Calculated properties

According to LDA, BiZn₂ (#191) has a mean atomic volume of 20.2 Å^3/atom.
According to PBE, zinc metasilicate (#155) (+3% uniaxial strain along [11-20]) has an effective mass of electrons of 0.31 m₀.
According to r2SCAN+D3(BJ), tin(IV) oxide (#155) has a calculated VBM–CBM gap of 2.65 eV. In experiments on SnO2 (P42/mnm), the band gap is 3.5 eV (approximate).
According to PBE+U, Sn₂PbBaO₆ (#107) has an effective mass of electrons of 0.20 m₀.
At the TPSS level, AgMo (#51) (remark: doubtful: it includes the strain energy of another functional's geometry) shows an E_form of 0.51 eV/atom.
According to PBE+D3, ordered AlAs₀.₅P₀.₅ (#160) has an E_form of -0.56 eV/atom.
According to PBE, rocksalt hafnium(III) nitride has an average DOS within approximately ±0.2 eV of the Fermi level of 0.312 states/eV per atom, a mean magnitude of the group velocity on the Fermi surface of 10.65 10⁵ m/s, a polycrystalline shear modulus in the Voigt-Reuss-Hill approximation of 155.2 GPa, a VRH Young's modulus of 390.1 GPa, a C12 of 111.7 GPa and a C44 of 117.6 GPa. Experimentally, it has a shear modulus of 141 GPa (isotropic average), a Young's modulus of 498 GPa (rock salt, orientation average from single-crystal elastic constants), a C12 of 119 GPa (rock salt) and a C44 of 150 GPa (295 K, neutron scattering).
According to r2SCAN, Al₂CuRh (#12) has an average DOS within approximately ±0.2 eV of the Fermi level of 0.326 states/eV per atom and a mean magnitude of the group velocity on the Fermi surface of 7.363 10⁵ m/s.
According to r2SCAN, IrMnTi₂ (#123) (remark: doubtful) has an average DOS within approximately ±0.2 eV of the Fermi level of 0.173 states/eV per atom and a mean magnitude of the group velocity on the Fermi surface of 3.897 10⁵ m/s.
According to vdW-DF-cx, Zn2SeTe (R3m) (at 3 GPa) has a mean atomic volume of 24.9 Å^3/atom.
At the MACE-MPA-0 (machine-learned potential) level, AlGaO₃ (#221) shows a mean atomic volume of 10.2 Å^3/atom.
At the PBE+D3(BJ) level, 3R-tantalum disulphide shows an average DOS within approximately ±0.2 eV of the Fermi level of 0.730 states/eV per atom, a mean magnitude of the group velocity on the Fermi surface of 2.783 10⁵ m/s and an energy relative to the 2H phase of 4.01 meV/atom.
At the PBEsol level, CoMnV2O7 (C2) (-1.5% uniaxial strain along [010]) shows a mean atomic volume of 11.7 Å^3/atom.
At the r2SCAN level, Zn₃CaO₄ (#25) shows an E_form of -1.97 eV/atom.
According to PBEsol, pyrochlore lutetium dititanate (#227) has a mean atomic volume of 11.3 Å^3/atom.
At the PBEsol level, ordered PbSe₀.₅Te₀.₅ (#166) shows an E_form of -0.45 eV/atom.
At the PBEsol level, CoAl2O4 (Fd-3m) shows a highest spin magnetic moment among all atomic sites of 2.503 μB. In the lab, it shows an ordered moment of 1.9 μB (spinel, for Co, 3 K, neutron powder diffraction).
At the PET-MAD-S 1.6 (machine-learned potential) level, body-centered cubic elemental lithium (started as I-43d) shows an energy relative to fcc of 10.49 meV/atom.
According to PBE, VTiNb₂O₈ (#12) (+3% shear strain between [010] and [001]) has a mean nearest-neighbour distance of 2.000 Å, a min. Nb–1NN distance of 2.003 Å and a d_max from Nb to its first coordination shell of 2.032 Å.
At the PBE level, In₁₀CdCa (#191) shows an E_form of 0.03 eV/atom.
At the PBE level, Hf₂Ba₂N₃H₃ (#115) (on the lattice of Ba2Hf2N3F3) shows a mean nearest-neighbour distance of 2.300 Å and a mean bond length between the H site and its 2 nearest neighbours of 2.211 Å.
According to rigid-ion Morse (force field), ordered Mg₀.₂Zn₀.₈O (#82) has a mean atomic volume of 11.7 Å^3/atom.
According to PBE, In₂Cu₃Li (#164) has an E_form of 0.06 eV/atom.
According to PBE, Mo₂WSi₆ (#21) (-4.5% biaxial strain in the (001) plane) has a mean atomic volume of 12.8 Å^3/atom.